Simulation summary

Compound	Space group	Case	Method	Remark	Result	experimental value
ordered InSe0.5S0.5	P63mc, No. 186	2D form, 3 layers	LAK	doubtful	electron affinity 4.6 eV	-
Al3Ga2InAs6	Cm, No. 8	-	WC	doubtful: it includes the strain energy of another functional's geometry	formation energy -0.4 eV/atom	-
ScGaAlN3	P3m1	Cd substituting for Ga (site 2 of 2), 1 in 6	LDA	doubtful	net spin moment of the cell 0.000 μB; largest spin moment on one atom 0.000 μB	-
NaI	Fm-3m	Se substituting for I, 1 in 16	GGA-PBE	-	calculated widest gap near the Fermi level 3.378 eV; calculated gap between filled and empty levels 0.000 eV	undoped NaI (Fm-3m): band gap 5.9 eV (at an uncertain temperature)
SnSi2Ge3	P3m1, No. 156	-	LDA	-	density of states within about 0.4 eV of the Fermi level 0.068 states/eV per atom	-
Co2C	Pnnm, No. 58	(001) surface, 4.2 Å film	GGA-PBE	doubtful: it includes the strain energy of another functional's geometry	surface energy 2.8 J/m2	-
ordered Mg0.5Zn0.5Te	P3m1, No. 156	-	GGA-PBEsol	-	volume 31 Å³/atom	-
GeSiO4	Pmn21	(100) surface, 5.6 Å film	PET-OMAD-S (machine-learned potential)	-	surface energy 1.2 J/m2	-
BiSbS3	Cm, No. 8	2D form, 1 layer	PBE+D3(BJ)	-	cleavage energy 0.3 J/m2	-
Ga3As2N	Cmc21, No. 36	-	HSE06@PBE	-	calculated band gap 1.5 eV	-
TaWS4	P-6m2	P substituting for S (next to 3 Ta), under +1% of biaxial strain in the (0001) plane, 25% P	AM05	doubtful: the average over energy may be far from the value at the Fermi level itself, and can even change the other way	density of states within about 0.4 eV of the Fermi level 0.422 states/eV per atom	-
Ag3In2BiO6	C2/m	neutral O vacancy (site 2 of 2), 36-atom cell	PBE+D3	-	calculated widest gap near the Fermi level 0.986 eV; calculated gap between filled and empty levels 0.986 eV	-
PtMnSe2S2	-	2D form	PBE+U	doubtful: it includes the strain energy of another functional's geometry	energy of mixing from MnPtS4 and MnPtSe4 as such sheets 1.670 meV/atom	-
W	-	-	GGA-PBEsol	-	volume 16 Å³/atom	volume 15.85 Å³/atom (298 K, diffraction)
CsKBr2	R-3m	(11-20) surface, 5.0 Å film	PET-OMat-S (machine-learned potential)	-	surface energy 0.1 J/m2	-
GaAlInN3	Cm, No. 8	-	PET-OMat-S+D3(BJ) (machine-learned potential)	-	volume 12 Å³/atom	-